At the DFT (PBEsol) level, hexagonal TaNiP (P63/mmc) (on the lattice of HfNiP) (remark: doubtful: two programs disagree under PBEsol) shows an ab-plane ρ × λ of 40.06 10⁻¹⁶ Ω m².
According to hybrid DFT (HSE06), AuCaBi (F-43m) has a cell volume per atom of 28 Å³/atom. When it is measured, the volume is 26.80 Å³/atom (diffraction).
According to hybrid DFT (HSE06), YBiCu2O4 (P-6m2) (2 + 2 superlattice) has a calculated energy band gap of 1.9 eV.
According to hybrid DFT (HSE06), AlNbO4 (Pnc2) (+2.4% uniaxial strain along [100]) has a calculated smallest direct gap of 4.915 eV, a strain energy per atom of 5.983 meV atom⁻¹ and a tension-positive uniaxial stress of 7.996 GPa.